Calculated properties

NaBrCl2 (space group P63/mmc) by mTASK → directionally averaged hole effective mass (harmonic mean) 2.396 m_e
InGa4P5 (space group Imm2), keeping the InGa4As5 lattice by LC-ωPBE → calculated band gap 5.92 eV
L21 MnFe2Ga by PET-OMat-S (machine-learned potential) (remark: not the ground state; without LO-TO splitting) → ω_max(Γ) 269 cm-1
MoWGe2Si2 (space group C2/m) by HISS → calculated band gap 0.00 eV
MnReAl10 (space group Imm2) by DFT (PBEsol) → G_VRH 70.21 GPa, E_VRH 178.3 GPa, highest Gamma-point phonon wavenumber of the calculated cell 438.6 cm-1, MnAl5–ReAl5 mixing energy (P-62m endmembers as reference) 3.850 meV atom⁻¹, ν (Hill average) 0.270, polycrystalline longitudinal elastic wave velocity v_l 6.751 km/s
Al2SSe2 (space group Imm2) by HSE06 hybrid DFT → calculated minimum direct energy gap 3.298 eV
Mg2CdZnTe4 (space group Pmm2) by WC → directionally averaged hole effective mass (harmonic mean) 0.308 m_e
cubic BaFeO3 (space group Pm-3m), +1.2% biaxial strain in the (111) plane by r2SCAN meta-GGA → total magnetic moment per atom 0.80 μB per atom; vs experiment: unstrained BaFeO3 (cubic perovskite, Pm-3m): saturation moment per atom 0.7 μB (powder, in a saturating field, magnetisation)
BaAu3Ga2 (space group P6/mmm) by BEEF-vdW → V/N 23.3 Å³/atom
TaNb2TiN4 (space group P3m1), on the lattice of TaNb2VN4 by HSE06 hybrid DFT → calculated band gap 0.00 eV
LiTlS2 (space group P-4m2) by B3LYP → calculated minimum direct energy gap 2.127 eV
RhIn2 (space group P4/mmm) by DFT (PBEsol) → C13 80.66 GPa, C33 223.1 GPa, C44 44.26 GPa, direction-averaged ω_p 6.104 eV, intraband plasma energy for polarisation parallel to the basal plane 6.682 eV, intraband plasma energy for polarisation parallel to the c axis 4.740 eV